First-principles data

Ti2PtAl3 (No. 65) | MACE-MPA-0 (machine-learned potential) | volume: 15.4 Å³ per atom
MnSb4Se7 (No. 12), spin spiral, turn angle 120° | DFT-LDA | magnetic moment: 0.00 μB per atom
C2H6N10O2 (No. 2) | PET-OMat-S+D3(BJ) (machine-learned potential) | volume: 9.1 Å³ per atom; vs measured: volume 8.73 Å³/atom (153 K, diffraction)
Hf2Sn3Se10 (P-3m1), on the lattice of Hf2Sn3S10 | r²SCAN+D3(BJ) | mean distance to the nearest neighbour: 2.641 Å | mean distance from the Se site to its 3 nearest neighbours: 2.641 Å